Formula; Space group; System; Method; Remark; Result; measured
Ag1 Lu3 O6; P2/m; -; DFT-r2SCAN; without LO-TO splitting; highest optical phonon frequency at Γ 681 cm⁻¹; -
InB3N4; P-43m; -; SevenNet-0 (machine-learned potential); -; B_0 321 GPa; -
Pb4Cd2Se3STe2; Cm; -; DFT-r2SCAN; -; "directionally averaged hole effective mass (harmonic mean) 0.502 m_e; max. Γ phonon freq. (computed cell) 182.2 cm⁻¹; formation energy referenced to the P3m1 phases of Pb₂CdSe₂Te and Pb₂CdS₂Te 3.604 meV atom⁻¹"; -
Al1 In2 N4 Sc1; R-3m; +1.2% (0001) biaxial strain; DFT-PBEsol; -; average volume per atom 11.3 A^3/atom; -
Ga2 N3 Sc1; Imm2; in the ScIn₂N₃ lattice; DFT-HSE06; -; calculated E_g^dir 2.466 eV; -
Ga2 N1 P1; R3m; -1.5% (0001) biaxial strain; DFT-PBEsol; without LO-TO splitting; highest optical phonon frequency at Γ 622 cm⁻¹; -
In6 Ir1; P4/mmm; (001)-plane biaxial strain: -3%, cell clamped out of plane; r2SCAN+D3(BJ); -; calculated band gap 0.00 eV; -
La3 P2 S1; P-3m1; -; WC; -; mean density of states in a window of roughly ±0.2 eV centred on E_F 0.318 states/eV per atom; -
Hf2 S1; P6₃/mmc; +2.4% (10-10) biaxial strain; HSE12s+SOC; doubtful; mean density of states in a window of roughly ±0.2 eV centred on E_F 0.427 states/eV per atom; -
F6 K1 Rh1; R-3; under 20 GPa; DFT-PBEsol; without LO-TO splitting; highest optical phonon frequency at Γ 687 cm⁻¹; -
Pb2SeTe; Pmm2; +1.6% uniaxial strain along [010]; DFT-r2SCAN; without LO-TO splitting; highest optical phonon frequency at Γ 94 cm⁻¹; -
C1 N1 Ti8; Fm-3m; -; HISS; -; "longitudinal wave speed c_L in a polycrystal 7.703 km/s; speed of sound (shear waves, polycrystal) 3.979 km/s; Debye temperature from elastic constants 544.3 K"; -
Al1 As1 Ga4 N4; R3m; -; DFT-PBEsol; without LO-TO splitting; highest optical phonon frequency at Γ 653 cm⁻¹; -
Co1 Ni3; R-3m; +1.6% (0001) biaxial strain; r2SCAN+rVV10; -; magnetic moment 1.00 μB/atom; unstrained Co0.25Ni0.75 (alloy, Fm-3m): saturation moment per atom = 0.89 μB
Au3 Ca1 Y2; P4/mmm; -; DFT-HSE06; doubtful: it includes the strain energy of another functional's geometry; E_f -0.85 eV per atom; -
high-temperature Ru₂Ge₃; -; -1.5% (001) biaxial strain; DFT-PBEsol; -; "total energy per atom referenced to zero strain 7.386 meV atom⁻¹; avg. in-plane stress (+ = tension) -5.322 GPa"; -
GaAsSiTe; P3m1; -; SevenNet-l3i5+D3(BJ) (machine-learned potential); -; average volume per atom 25.6 A^3/atom; -
tetragonal zircon BiVO4; I41/amd; -; DFT-r2SCAN; -; average volume per atom 14.3 A^3/atom; volume = 14.63 Å³/atom (diffraction)
ScGaO3; P63/mmc; -; DFT-HSE06; -; average volume per atom 11.0 A^3/atom; -
Bi2 O3; P-42₁c; -; DD-RSH-CAM+SOC; -; calculated band gap 3.04 eV; band gap = 2.58 eV (β, indirect)
As2 B4 In1 N3; R3m; -; MACE-MPA-0 (machine-learned potential); doubtful: it relaxed to a cell whose proportions differ from the given one's by over 8%; E_f 0.07 eV per atom; -
Ge1 La1 Ru1; P6₃/mmc; -; DFT-r2SCAN; -; ρλ product along [001] 17.95 10⁻¹⁶ Ω m²; -
Cd1 S2 Zn1; P-4m2; -; DFT-r2SCAN; -; "lattice constant a 3.957 Å; lattice constant c 5.710 Å; calculated density 4.494 g cm⁻³; mean nearest-neighbour (NN) spacing 2.398 Å; shortest center-to-vertex distance in the Zn coordination polyhedron 2.354 Å; distance from zinc to the furthest atom in its first coordination sphere 2.354 Å"; -
Ag1 Cs1 Te1; P4/nmm; -; DFT-r2SCAN; -; electron effective mass m* 0.33 m_e; -
Mg2Sc6C; Fm-3m; -; DFT-PBEsol; doubtful: the average over energy may be far from the value at the Fermi level itself, and can even change the other way; mean density of states in a window of roughly ±0.2 eV centred on E_F 1.324 states/eV per atom; -
Al2NP; P3m1; -; BLYP; -; E_f -0.99 eV per atom; -
Ag1 Al1 Cu1 Ir1; F-43m; -; DFT-r2SCAN; -; "calculated density 11.61 g cm⁻³; mean nearest-neighbour (NN) spacing 2.628 Å; lattice constant a 6.068 Å; Ag-site bond length averaged over the 8 nearest neighbours 2.628 Å"; -
Be2 Mg2 S1 Se3; Cm; -; DFT-PBEsol; without LO-TO splitting; highest optical phonon frequency at Γ 517 cm⁻¹; -
Ag1 F6 Ge1 Tl1; P312; -; AM05; -; calculated band gap 3.00 eV; -
Ge1 O3 Ti1; R-3; -; MN15-L; -; calculated band gap 1.32 eV; -
Ba1 Ca1 Ge2 O6; Fm-3m; -; DFT-HSE06; -; electron effective mass m* 0.19 m_e; -
As2 In6 S1 Se3; C2; -; DFT-PBEsol; -; "mean density of states in a window of roughly ±0.4 eV centred on E_F 0.276 states/eV per atom; G_Hill 31.61 GPa; VRH Young's modulus 81.70 GPa; max. Γ phonon freq. (computed cell) 183.8 cm⁻¹; Poisson's ratio (Voigt–Reuss–Hill average) 0.292; longitudinal wave speed c_L in a polycrystal 4.035 km/s"; -